DFT (LDA) run on CuPbO2, sheet finished: energy of formation = -0.81 eV/atom
DFT (PBE) run on Al₅C₃N (space group P6₃mc) (remark: doubtful: it includes the strain energy of another functional's geometry) finished: energy of formation = -0.37 eV/atom
DFT (r2SCAN) run on HfSn₂PtSe₈ (space group C2/m) finished: energy of formation = -0.67 eV/atom
DFT (PBE) run on beta-tridymite SiO₂ finished: energy of formation = -2.69 eV/atom; vs experimental value: SiO2 (P3121): formation enthalpy = -910.9 kJ/mol (298 K, Kubaschewski thermochemical tables)
DFT (PBEsol) run on Mg4Ta2S9 (space group P-3c1) finished: energy of formation = -1.15 eV/atom
PET-OMat-S (machine-learned potential) run on IrCo₇ (space group P6̄m2) finished: energy of formation = 0.04 eV/atom
DFT (PBEsol) run on MoPtNiAl3 (space group Amm2) finished: energy of formation = -0.56 eV/atom
PET-OMat-S (machine-learned potential) run on Hf₃Zr₂C₄N (space group Cm) finished: energy of formation = -1.18 eV/atom
DFT (LDA) run on Cd2SnZnO4 (space group Pmm2) finished: energy of formation = -1.24 eV/atom
DFT (PBE) run on Li₂TaAsO₆ (space group P4/m) finished: energy of formation = -1.92 eV/atom
revPBE run on Zr3Tl (space group Pm-3n) (remark: doubtful: it includes the strain energy of another functional's geometry) finished: energy of formation = -0.09 eV/atom
MACE-MPA-0+D3(BJ) (machine-learned potential) run on ordered Ge₁.₅Si₁.₅N₄ (space group Pm) finished: energy of formation = -0.74 eV/atom
DFT (PBE) run on Ta3Mo3C4 (space group P3m1) finished: energy of formation = -0.31 eV/atom
DFT (LDA) run on ordered NiIn₀.₅Al₀.₅ (space group P4/mmm) finished: energy of formation = -0.33 eV/atom
MACE-MPA-0 (machine-learned potential) run on Ge₂BiSb₃Te₈ (space group Pm) finished: energy of formation = -0.03 eV/atom
MACE-MPA-0 (machine-learned potential) run on HfTaN (space group Pm), ordered Pm structure with 42% unlike-atom pairs finished: energy of formation = -1.09 eV/atom
MACE-MPA-0 (machine-learned potential) run on ReMn₃Zn₄ (space group P4/mmm) finished: energy of formation = 0.14 eV/atom
DFT (PBEsol) run on SiGe2 (space group Pnnm) (remark: doubtful: it includes the strain energy of another functional's geometry) finished: energy of formation = 0.23 eV/atom
PET-MAD-S 1.6 (machine-learned potential) run on CuGa₅Se₈ (space group P4̄2m) finished: energy of formation = -0.67 eV/atom
MACE-MPA-0 (machine-learned potential) run on La₂FeVS₆ (space group Fm3̄m) finished: energy of formation = -1.14 eV/atom
DFT (PBE) run on LaFePtSn2 (space group I-4m2) finished: energy of formation = -0.49 eV/atom
DFT (PBE) run on V₃Mn₃Sn₂ (space group Pm) (remark: doubtful: it includes the strain energy of another functional's geometry) finished: energy of formation = 0.04 eV/atom
DFT (LDA) run on LiTi₂N₃ (space group Cmcm) finished: energy of formation = -1.94 eV/atom
LAK run on Si4Ge3C (space group P-43m) (remark: doubtful: it includes the strain energy of another functional's geometry) finished: energy of formation = 0.28 eV/atom